Calculated properties

Cu3MoSe4 (space group P-43m, #215), neutral Cu(Se) center, 32-atom cell by GGA-PBEsol → near-Fermi-level density of states (DOS, window half-width ≈ 0.4 eV) 0.627 states/eV per atom
AlCuZr (space group P-6m2, #187) by r²SCAN → a-axis length 4.217 Å, unit-cell parameter c 6.565 Å
Fe2NiGa (space group F-43m), neutral Ga-on-Fe antisite (next to 4 Fe and 4 Ni), 32-atom cell by PBEsol+DMFT → largest persistent d-electron local moment in the paramagnet 2.374 Bohr magnetons, largest unscreened (instantaneous) d-shell local moment 2.639 Bohr magnetons
Ba5Bi2O2 (space group C2/m), (110) surface, 10.3 Å film by GGA-PBEsol → γ_surf 0.4 J/m²
GaIn6P6Sn (space group R3, #146), far pair by r²SCAN → calculated largest spacing between adjacent energy levels near the Fermi level 0.814 eV, calculated energy gap between occupied and unoccupied states 0.000 eV
AsTiV(1 0 0) surface (space group P4/nmm, #129), 7.1 Å film by HSE06 (remark: doubtful: it includes the strain energy of another functional's geometry) → γ_surf 2.2 J/m²
CaFe4Sb12 (space group Im-3), Cd substituting for Sb, 1 in 24 by PET-OMat-S (machine-learned potential) → ΔE_sub 1.3 eV
Fe3GeSn, (10-11)-oriented slab, about 8 Å thick (on the ordered crystal's own axes) by mBEEF → net magnetization 1.3 μ_B/atom
Y6PtIn2 (space group P-62m) by LDA → near-Fermi-level density of states (DOS, window half-width ≈ 0.4 eV) 1.385 states/eV per atom
C4MoNb2Ti (space group I-4m2, #119), Fe(Mo) center, 1 in 4 by r²SCAN → ΔE_sub 1.7 eV
AgAu2(0 0 1) surface (space group I4/mmm, #139), 12.3 Å film by r2SCAN+SOC → γ_surf 0.9 J/m²
Rh5TiZn2(1 0 0) surface (space group I4/mmm, #139), 9.8 Å film by HSE06 → near-Fermi-level density of states (DOS, window half-width ≈ 0.2 eV) 0.499 states/eV per atom
Ag3Au2Zn6, (001)-oriented slab, about 10 Å thick (on the ordered crystal's own axes), with Pt for the outermost Au by r²SCAN → near-Fermi-level density of states (DOS, window half-width ≈ 0.2 eV) 0.315 states/eV per atom
CaCl2Cs2I2 (space group I4/mmm, #139), S(Cl) center, 1 in 10 by LDA → M_tot per cell 1 Bohr magnetons, largest local spin magnetic moment μ_spin 0.669 Bohr magnetons
ordered Sc2S0.5Se2.5 (space group C2/m, #12), neutral V(Sc) center (next to 1 S and 5 Se), 30-atom cell, from the pure elements by MS0 (remark: doubtful: it includes the strain energy of another functional's geometry) → defect formation enthalpy ΔHf 5.9 eV
MgCd2SSe2 (space group P3m1), Te substituting for Se (next to 3 Cd and 3 Mg), 1 in 18 by GGA-PBEsol → calculated energy gap between occupied and unoccupied states 0.094 eV
Ag2GeS3 (space group Cmc21, #36) by evGW0@r2SCAN → calculated E_gap 1.8 eV [lab value: optical gap = 2.04 eV (extrapolated as for an indirect gap, at an unstated temperature, by diffuse reflectance, on a polycrystalline sample)]
CuAlSeTe (space group I212121), Sb substituting for Se, 1 in 8 by HSE06 → calculated largest spacing between adjacent energy levels near the Fermi level 1.419 eV, calculated energy gap between occupied and unoccupied states 0.000 eV
CsCaMnCl6 (space group C2), neutral Cs interstitial, 27-atom cell, from the pure elements by AM05 (remark: doubtful: it includes the strain energy of another functional's geometry) → defect formation enthalpy ΔHf -3.0 eV
CaPdO3 (space group P6322) by r²SCAN → ΔEf -1.6 eV per atom
Nb8Ta (space group I4/mmm, #139) by r²SCAN → a-axis length 9.914 Å, unit-cell parameter c 3.299 Å
AgIn3 (space group Pm-3m) by MS0 (remark: doubtful) → near-Fermi-level density of states (DOS, window half-width ≈ 0.4 eV) 0.387 states/eV per atom
Br5Ce2(0 0 1) surface (space group P21/m, #11), 13.4 Å film by PBEsol+SOC → near-Fermi-level density of states (DOS, window half-width ≈ 0.2 eV) 1.911 states/eV per atom, largest local spin magnetic moment μ_spin 1.215 Bohr magnetons, magnitude of the largest atomic orbital magnetic moment 0.941 Bohr magnetons
ordered Sn0.5Ge0.5S0.5Se0.5(1 0 0) surface (space group Pmmn, #59), 4.0 Å film by LDA → IP 5.0 eV